Simulation summary

r2SCAN+U predicts that Fe2Pt2O7 (P-1) has a largest local moment of 3.84 Bohr magnetons, a net magnetization of 0.00 T and an energy of the lowest non-ferromagnetic order relative to the ferromagnetic state of -113 meV per magnetic atom.
DFT (r2SCAN) predicts that Mo2As (P4/nmm) has a largest local moment of 0.58 Bohr magnetons, a net magnetization of 0.00 T, a magnitude of the spin polarization at the Fermi level of 0.00 % and an energy of the lowest non-ferromagnetic order relative to the ferromagnetic state of -21 meV per magnetic atom.
DFT (r2SCAN) gives Y2Mn3Fe (R-3m) a largest local moment of 3.83 Bohr magnetons, a net magnetization of 0.00 T, a magnitude of the spin polarization at the Fermi level of 0.00 % and an energy of the lowest non-ferromagnetic order relative to the ferromagnetic state of -125 meV per magnetic atom.
r2SCAN+U+rVV10 gives CuMg3O4 (P4122) a largest local moment of 0.70 Bohr magnetons, a net magnetization of 0.00 T and an energy of the lowest non-ferromagnetic order relative to the ferromagnetic state of -8 meV per magnetic atom.
DFT (r2SCAN) gives D03 Fe3Co (Fm-3m) a largest local moment of 2.87 Bohr magnetons, a net magnetization of 2.48 T, a magnitude of the spin polarization at the Fermi level of 21 % and an energy of the lowest non-ferromagnetic order relative to the ferromagnetic state of 290 meV per magnetic atom. Experiment gives Fe3Co (phase not stated) a saturation magnetisation of 2.504 T (298 K).
DFT (r2SCAN) gives AgCrS2 (R3m) a largest local moment of 2.76 Bohr magnetons, a net magnetization of 0.00 T and an energy of the lowest non-ferromagnetic order relative to the ferromagnetic state of -3 meV per magnetic atom. Measurements on it find an ordered moment of 2.66 μB (for Cr, at 1.5 K, by neutron diffraction, on a powder).
r2SCAN+U predicts that ludwigite-type Cu2CoO2(BO3) has a largest local moment of 0.66 Bohr magnetons, a net magnetization of 0.00 T and an energy of the lowest non-ferromagnetic order relative to the ferromagnetic state of -29 meV per magnetic atom.
r2SCAN+U gives Sr2AgCu2V3O12 (Fddd) (remark: the magnetic order is undecided) a largest local moment of 0.74 Bohr magnetons, a net magnetization of 0.00 T and an energy of the lowest non-ferromagnetic order relative to the ferromagnetic state of -1 meV per magnetic atom.